Computed values

| Formula | Symmetry | Theory | Result | measured |
|---|---|---|---|---|
| elpasolite Cs$_2$NaScBr$_6$ | - | DFT-HSE06 | theoretical direct gap E$_g$^dir 4.54 eV | - |
| Ba3Sn2O7 | I4/mmm | DFT-HSE06 | theoretical direct gap E$_g$^dir 3.95 eV; theoretical band-gap energy (incl. SOC) 3.61 eV; crystal density 6.86 g/cm3; ΔE vs. competing phases -1 meV per atom | - |
| Cu$_2$InGaTe$_4$ | I$\bar{4}$ | DFT-HSE06 | theoretical direct gap E$_g$^dir 1.22 eV; theoretical band-gap energy (incl. SOC) 0.96 eV | Cu2InGaTe4 (alloy, I-42d): band gap = 1.27 eV (film, optical absorption) |
| Yb$_2$Te$_5$O$_{13}$ | P$\bar{1}$ | DFT-HSE06 | theoretical direct gap E$_g$^dir 3.74 eV | - |